Computed values

DFT-PBEsol run on Ta4GeC2P (P-6m2) finished: N(E) within ~0.2 eV of EF = 0.308 states/eV per atom, Hill shear modulus = 133.1 GPa, isotropic Young's modulus in the Voigt–Reuss–Hill (VRH) scheme = 337.2 GPa, elastic stiffness coefficient c11 = 367.0 GPa, elastic stiffness coefficient c12 = 157.4 GPa, elastic stiffness coefficient c13 = 189.4 GPa
GW (G0W0@r2SCAN) run on In2Al5Sb7 (R3m) finished: computed Eg (direct) = 1.379 eV
PBEsol+SOC run on Sc2MnCo2Sn (P-3m1) finished: N(E) within ~0.2 eV of EF = 0.705 states/eV per atom, maximum atom-resolved spin moment = 3.176 Bohr magnetons, max. abs. orbital moment on a single atom = 0.045 Bohr magnetons
SevenNet-l3i5 (machine-learned potential) run on VPd2Pt (P4/mmm), -2.4% biaxial strain in the (100) plane, other dimensions held finished: E_strained − E_unstrained = 24.49 meV per atom, mean biaxial stress (tension positive) = -11.52 GPa
DFT-PBEsol run on Mg2HgO3 (P4_2/mmc) (remark: doubtful) finished: ε∞ (isotropic average) = 4.797, orientationally averaged refractive index in the long-wavelength limit = 2.190
r2SCAN+rVV10 run on Ti2CdCl4 (C2/m), at 2 GPa finished: volume = 22.0 A^3/atom
N12 run on Zr2GaC (P6_3/mmc) finished: volume = 16.4 A^3/atom
PET-OMat-S (machine-learned potential) run on SrCaBr2 (R-3m), -3% uniaxial strain along [1-100] (remark: without LO-TO splitting) finished: highest-frequency Γ mode without LO–TO splitting = 159 cm-1
DFT-PBEsol run on Cd3HgTe4 (Pmm2) finished: computed band-gap energy = 0.25 eV; vs lab value: Cd0.75Hg0.25Te (alloy, F-43m): optical gap 1.15 eV (film, electrodeposited as x = 0.72, annealed at 300 C with Hg loss, optical absorption)
DFT-PBEsol run on Hg2Zn4S5Se (R3m), +2% biaxial strain in the (0001) plane, other dimensions held finished: lowest zone-center optical phonon frequency (negative if imaginary) = 23.02 cm-1
SCAN run on WNi2Al (P6_3/mmc) finished: N(E) within ~0.2 eV of EF = 0.673 states/eV per atom
SevenNet-l3i5 (machine-learned potential) run on V2TaNbN4 (P3m1) finished: bulk modulus K = 206 GPa
DFT-r2SCAN run on SnGe2SiSe8 (P-4) finished: directionally averaged hole effective mass (harmonic mean) = 0.538 m₀, Hill shear modulus = 12.55 GPa, isotropic Young's modulus in the Voigt–Reuss–Hill (VRH) scheme = 30.94 GPa, elastic stiffness coefficient c11 = 35.60 GPa, elastic stiffness coefficient c12 = 0.34 GPa
DFT-HSE06 run on MoMnFeAl (P4mm), +3.6% biaxial strain in the (100) plane finished: computed band-gap energy = 0.00 eV
r2SCAN+rVV10 run on Zn4SeS2Te (Pmm2) finished: max. Γ phonon freq. (computed cell) = 292.9 cm-1, ΔH_mix relative to Zn4Se3Te (Pmm2) and Zn4S3Te (Pmm2) = 4.426 meV per atom
DFT-HSE06 run on BaLa2Au (P4mm) finished: elastic stiffness coefficient c13 = 17.26 GPa, elastic stiffness coefficient c33 = 33.79 GPa, elastic stiffness coefficient c44 = 13.33 GPa, Poisson's ratio (Hill) = 0.283, aggregate compressional wave velocity VP = 2.500 km s⁻¹, transverse sound velocity vt of the polycrystalline aggregate = 1.374 km s⁻¹
DFT (LDA) run on LiZnP (F-43m) finished: lowest zone-center optical phonon frequency (negative if imaginary) = 243.7 cm-1
PET-OMat-S (machine-learned potential) run on InAgSe2 (P2/m) (remark: without LO-TO splitting) finished: highest-frequency Γ mode without LO–TO splitting = 198 cm-1; vs lab value: InAgSe2 (I-42d): highest zone-centre phonon 219 cm⁻¹ (single crystal, polarised far-infrared reflectivity at room temperature)
DD-RSH-CAM run on TaIrGe (F-43m), on the lattice of TaIrSi finished: computed band-gap energy = 1.42 eV; vs lab value: unstrained TaIrGe (cubic half-Heusler (LiAlSi-type), F-43m): band gap 1.64 eV (ceramic, 300 K, UV-vis diffuse reflectance)
MACE-MPA-0+D3(BJ) (machine-learned potential) run on As4Se5 (P2_1/m), at 3 GPa (remark: without LO-TO splitting) finished: highest-frequency Γ mode without LO–TO splitting = 239 cm-1
rMS-RPBEl run on HfZnIn2 (P4/mmm) finished: N(E) within ~0.2 eV of EF = 0.320 states/eV per atom
PET-OMAD-S+D3(BJ) (machine-learned potential) run on Na2AgBi (Cmcm) finished: lowest zone-center optical phonon frequency (negative if imaginary) = 49.31 cm-1, average lattice thermal conductivity at 300 K = 1.444 W/m-K, isotropic average of the lattice thermal conductivity tensor at 300 K in the absence of isotopic disorder = 1.445 W/m-K
DFT-PBEsol run on Ra2YMoO6 (Fm-3m) finished: lowest zone-center optical phonon frequency (negative if imaginary) = 85.18 cm-1
AM05 run on LiTiRhPb (F-43m), +1% uniaxial strain along [001] (remark: without LO-TO splitting) finished: highest-frequency Γ mode without LO–TO splitting = 392 cm-1
rev-vdW-DF2 run on MoPdNi2Ge2 (P4mm) (remark: doubtful: it includes the strain energy of another functional's geometry) finished: heat of formation = -0.24 eV/atom
GW (G0W0@HSE06) run on Mg2CuGaSe4 (I-42m) finished: computed Eg (direct) = 2.452 eV
HSEsol run on Mg4SSeTe2 (Cm) finished: electron effective mass m* = 0.22 m₀
DFT-r2SCAN run on Ti3TaIn2 (P4/mmm) finished: lattice parameter a = 3.314 angstrom, length of lattice vector c = 10.12 angstrom, volumetric mass density = 8.280 g/cm^3, mean distance to the closest neighbouring atom = 2.861 angstrom, minimum distance from Ta to its nearest neighbors = 2.783 angstrom, maximum first-shell bond length around tantalum = 2.783 angstrom
DFT-HSE06 run on NaRbK2OI2 (I4mm) finished: computed Eg (direct) = 2.480 eV
DFT (LDA) run on LiMgPdSn (F-43m) finished: N(E) within ~0.2 eV of EF = 0.261 states/eV per atom, mean carrier speed at the Fermi energy = 9.907 10⁵ m/s
EAM (force field) run on Ti3Mo5 (Cmmm) (remark: without LO-TO splitting) finished: highest-frequency Γ mode without LO–TO splitting = 304 cm-1
HISS run on In5GaS8 (I-4), at 4 GPa finished: N(E) within ~0.4 eV of EF = 0.184 states/eV per atom